Calculated properties

Compound & Space group & System & measured & Functional & Remark & Result \\
\hline
Nd$_2$BiN$_2$ & I4/mmm, #139 & - & - & r2SCAN+rVV10 & - & bulk modulus B$_0$ 46 GPa \\
MnCo$_4$ & R$\bar{3}$m, #166 & - & - & PBEsol & - & ρ$_{ph}$(300 K) along the most conductive axis 10.93 μΩ·cm; mean spin polarisation of the phonon-limited current 74 %; absolute value of the average spin polarisation of the phonon-limited current 74 %; maximum spin polarization of the phonon-limited current over all directions 82 % \\
SrB$_6$ & Pm$\bar{3}$m, #221 & - & - & r2SCAN & - & bulk modulus B$_0$ 153 GPa \\
LiLu2O2(BO3) & Pbam & - & - & HSE06 & without LO-TO splitting & ω$_{max}$(Γ) 1456 cm^-1 \\
half-Heusler TaIrGe & - & - & - & r2SCAN with the gap of HSE06, with independent particles & - & extinction coefficient κ of the film at a wavelength of 365 nm 2.44; film refractive index at 365 nm 5.14 \\
Ag$_2$Al$_2$Te$_3$S & C2, #5 & - & - & Boltzmann equation in r2SCAN+rVV10 & - & fraction of the phonon thermal conductivity carried by interband tunneling at 300 K (r2SCAN BTE) 8.28 %; κ$_L$ anisotropy (max/min) at 300 K from the r²SCAN phonon BTE 1.39; worst-direction phonon thermal conductivity k$_{ph}$ at 300 K (Boltzmann transport, r2SCAN) 0.77 W m⁻¹ K⁻¹; ⟨Γ/ω⟩ (phonon BTE, r2SCAN, 300 K) 3.15 %; average lattice thermal conductivity at 300 K from the Boltzmann transport equation with r2SCAN 0.95 W m⁻¹ K⁻¹ \\
Zn$_2$SiO$_4$-II & - & - & Zn2SiO4 (willemite, R-3): density 4 g/cm³ & r2SCAN & - & density 4.66 g/cm^3; E$_{compound}$ − E$_{competing}$ phases 15 meV/atom; cohesion energy 4.93 eV atom⁻¹ \\
NaVN$_2$ & I$\bar{4}$2d, #122 & gap: HSE06, wavelength: 248, period: 100, width: 30, height: 150 & - & r2SCAN with the gap of HSE06, with independent particles & - & film refractive index at 248 nm 2.01; extinction coefficient κ of the film at a wavelength of 248 nm 1.16 \\
PbLa$_2$S$_4$ & I$\bar{4}$2d, #122 & - & - & r2SCAN & - & mean atomic volume 24.5 Å³/atom \\
TmGaF$_6$ & Fm$\bar{3}$m, #225 & - & - & r2SCAN & - & mean atomic volume 16.1 Å³/atom \\
PbTe$_2$ & Pa$\bar{3}$, #205 & temperature: 300 & - & r2SCAN & - & maximum directional lattice thermal conductivity at 300 K from the Boltzmann transport equation with r2SCAN 0.41 W m⁻¹ K⁻¹; κ$_L$ (avg., isotopically pure, 300 K, r2SCAN-BTE) 0.41 W m⁻¹ K⁻¹; four-phonon contribution to the total scattering rate of heat-carrying phonons at 300 K (BTE, r2SCAN) 17.7 %; phonon mean free path at 50% cumulative lattice thermal conductivity at 300 K (BTE, r2SCAN) 2.3 nm; r2SCAN phonon thermal conductivity in the a direction at 300 K from Boltzmann transport theory 0.41 W m⁻¹ K⁻¹; lattice thermal conductivity along the b axis at 300 K (BTE, r2SCAN) 0.41 W m⁻¹ K⁻¹ \\
Bi$_2$Se$_3$ & C2/m, #12 & - & Bi2Se3 (R-3m): volume 28.38 Å³/atom (diffraction) & HSE06+D3 & - & mean atomic volume 28.9 Å³/atom \\
B6O7N5H11 & P21 & - & - & HSE06+D3 & - & formation enthalpy -1.30 eV atom⁻¹ \\
MgNiO$_2$ & P4/mmm, #123 & temperature: 300 & - & HSE06 & - & 4ph share of the total scattering rate of heat-carrying phonons at 300 K (HSE06 phonon BTE) 8.0 %; MFP below which phonons contribute 50% of κ$_{lat}$ at 300 K (HSE06, BTE) 306.6 nm \\
Ti$_4$Ta$_2$C$_5$ & C2/m, #12 & - & - & r2SCAN & - & bulk modulus B$_0$ 231 GPa \\
hafnon (HfSiO$_4$) & - & - & HfSiO4 (phase not stated): electronic permittivity 3.8 & r2SCAN & - & electronic part of the relative permittivity at the r²SCAN level 3.71 \\
MgNi$_2$O$_4$ & I4$_1$/amd, #141 & - & - & r2SCAN+U & - & shear modulus of elasticity 64 GPa; elastic modulus (E) 171 GPa \\
Re$_4$CN & P$\bar{6}$m2, #187 & - & - & r2SCAN & - & shear modulus of elasticity 243 GPa; elastic modulus (E) 612 GPa \\
Ir$_9$Si$_5$ & P$\bar{3}$m1, #164 & - & - & r2SCAN & - & mean atomic volume 14.5 Å³/atom \\
CuPd3O4 & P2/m & - & - & r2SCAN+U & - & bulk modulus B$_0$ 168 GPa \\
HgAl$_2$SiAs$_4$ & Pmn2$_1$, #31 & temperature: 300, grain: 50 & - & Boltzmann equation in PET-MAD, on a structure that the potential relaxed and DFT didn't & - & average lattice thermal conductivity at 300 K from the Boltzmann transport equation with a machine-learned potential 7.40 W m⁻¹ K⁻¹; BTE-calculated κ$_{latt}$ in the direction of easiest heat flow at 300 K (ML interatomic potential) 8.26 W m⁻¹ K⁻¹; smallest eigenvalue of κ$_{lat}$ (ML potential, phonon BTE, T = 300 K) 6.80 W m⁻¹ K⁻¹; κ$_L$ anisotropy (max/min) at 300 K from the phonon BTE with an ML potential 1.21; mean phonon thermal conductivity κ$_{ph}$ at 300 K for isotopically pure material (Boltzmann transport, machine-learned force field) 7.43 W m⁻¹ K⁻¹; average phonon broadening relative to mode frequency at 300 K from the BTE with a machine-learning force field 0.69 % \\
SnV2O7 & Pa-3 & - & - & a fit to the RPA's screening (on r2SCAN's bands) & - & screening wave vector 1.21 Å⁻¹ \\
CoPdCu$_2$ & P$\bar{6}$m2, #187 & - & - & r2SCAN & - & total magnetic moment per atom 0.48 μB/atom \\
CdIn$_3$SnP$_5$ & P1, #1 & temperature: 300 & - & Boltzmann equation in PET-MAD, on a structure that the potential relaxed and DFT didn't & - & off-diagonal fraction κ$_{OD}$/κ$_L$ at 300 K (phonon Boltzmann transport, MLFF) 0.25 %; four-phonon scattering rate normalized to the total rate for heat-carrying phonons at 300 K (BTE with MLP force constants) 16.2 %; cutoff MFP giving half of the total lattice thermal conductivity at 300 K by the BTE with a machine-learned force field 408.2 nm; BTE-calculated a-axis lattice thermal conductivity κ$_L$ at T = 300 K using a machine learning potential (MLP) 25.57 W m⁻¹ K⁻¹; lattice thermal conductivity κ$_b$ at 300 K from BTE calculations with an ML potential 25.70 W m⁻¹ K⁻¹; c-axis lattice thermal conductivity at 300 K from the Boltzmann transport equation with a machine-learned potential 26.05 W m⁻¹ K⁻¹ \\